## magnesium telluride (Fm3̄m, no. 225)
PBEsol0 results
computed VBM–CBM gap: 1.7 eV
experimental value: MgTe (phase not stated): band gap = 3.49 eV

## TiMo₃C₂P₂ (P3m1, no. 156)
optPBE-vdW results
computed VBM–CBM gap: 0.0 eV

## ordered BCl₁.₅I₁.₅ (Pm, no. 6)
HSE06+D3 results
computed VBM–CBM gap: 4.1 eV

## tungsten diboride (R3̄m, no. 166)
revTPSS results
computed VBM–CBM gap: 0.0 eV
experimental value: WB2 (P63/mmc): band gap = 0 eV (metallic, no gap)

## corundum V2O3 (R-3c), -1% biaxial strain in the (11-20) plane
HSE06 results
remark: doubtful: it relaxed to a cell whose proportions differ from the given one's by over 8%
computed VBM–CBM gap: 1.1 eV
experimental value: unstrained V2O3 (C2/c): band gap = 0.6 eV (at an unstated temperature)

## Ta₄AuC₂P (P6̄m2, no. 187)
PBEsol results
computed VBM–CBM gap: 0.0 eV

## magnesium sulfate (I4̄, no. 82), +1% uniaxial deformation along [001], cell otherwise fixed
mBJ results
computed VBM–CBM gap: 10.3 eV

## LaCuS2 (P3m1), +2.25% shear strain between [0001] and [1-100]
HSE06 results
computed VBM–CBM gap: 2.6 eV

## L12 Cu₃Ag
HSE06 results
computed VBM–CBM gap: 0.0 eV

## Be₂Zn₃CdTe₆ (P1, no. 1)
HSE06 results
computed VBM–CBM gap: 2.6 eV

## Hf₃VN₄ (P6̄m2, no. 187), with the lattice vectors of Hf₃NbN₄
PBEsol results
computed VBM–CBM gap: 0.0 eV

## ZrTi₅W₂Zn₄ (I4/mmm, no. 139)
r2SCAN+D3(BJ) results
computed VBM–CBM gap: 0.0 eV

## Ra₃Sr₃S₂O₄ (P1̄, no. 2)
LDA results
computed VBM–CBM gap: 2.0 eV

## Rb2ThAu2S4 (C2/m)
HSE06 results
computed VBM–CBM gap: 1.8 eV

## MgCo₂B₂ (I4/mmm, no. 139)
HSE06 results
computed VBM–CBM gap: 0.0 eV

## Be₂Hg₄TeSe₅ (Cm, no. 8), (001) biaxial strain, ε = -1.5%
PBE0 results
computed VBM–CBM gap: 1.7 eV

## Cs₂La₂ZnCdTe₆ (Amm2, no. 38)
LDA results
computed VBM–CBM gap: 1.5 eV

## zinc-blende gallium antimonide (F4̄3m, no. 216), under +1.2% shear between [001] and [110]
N12 results
computed VBM–CBM gap: 0.0 eV
experimental value: unstrained GaSb (zinc blende, F-43m): band gap = 0.73 eV (300 K, direct)

## BaCdCu₂Zn (I4̄m2, no. 119), with the lattice vectors of BaCdAu₂Zn
r2SCAN+SOC results
computed VBM–CBM gap: 0.0 eV

## Ag2ScBO4 (I-4), +3.6% shear strain between [100] and [001]
CAM-B3LYP results
computed VBM–CBM gap: 5.5 eV

## CsInBr₂ (R3̄m, no. 166)
HSE06 results
computed VBM–CBM gap: 3.3 eV

## Zr₂TaNbGe₂ (Immm, no. 71), (001) biaxial strain, ε = -3%
HSE06 results
computed VBM–CBM gap: 0.0 eV

## CsNa₂Bi (R3̄m, no. 166)
PBEsol results
computed VBM–CBM gap: 0.0 eV

## NiC₂N₂S₂ (C2/m, no. 12)
AM05+U+SOC results
computed VBM–CBM gap: 1.8 eV
experimental value: band gap = 2.5 eV (powder, diffuse reflectance)

## N (Cmcm), +3% uniaxial strain along [010], other dimensions held
HSE06+D3 results
computed VBM–CBM gap: 9.6 eV
experimental value: N2 (Pa-3): optical gap = 8.5 eV (film, 6 K, VUV absorption)

## Cu2InGaSe4 (I-4), +2% uniaxial strain along [110]
LDA results
computed VBM–CBM gap: 0.0 eV

## BaLu₂As₂ (I4/mmm, no. 139), with the lattice vectors of BaSc₂As₂
HSE06 results
computed VBM–CBM gap: 0.0 eV

## AgGaP₂Se₅S (P1, no. 1)
r2SCAN+D3(BJ) results
computed VBM–CBM gap: 0.9 eV

## RaSrSeTe (R3m, no. 160)
DD-r2SCANH results
computed VBM–CBM gap: 3.2 eV

## zinc-blende Si₀.₅Ge₀.₅, under an applied pressure of 3 GPa
AM05 results
computed VBM–CBM gap: 0.5 eV
experimental value: Si0.5Ge0.5 (alloy, amorphous): optical gap = 1.43 eV (film, hydrogenated a-Si,Ge:H, about 50 at.% Ge, magnetron sputtered, Tauc plot)

## MgAcGeBr (R3̄m, no. 166)
r2SCAN+D3(BJ)-ATM results
computed VBM–CBM gap: 1.2 eV

## Si₄Se₅SO₂ (C2, no. 5)
GW (G₀W₀@r2SCAN) results
computed VBM–CBM gap: 4.2 eV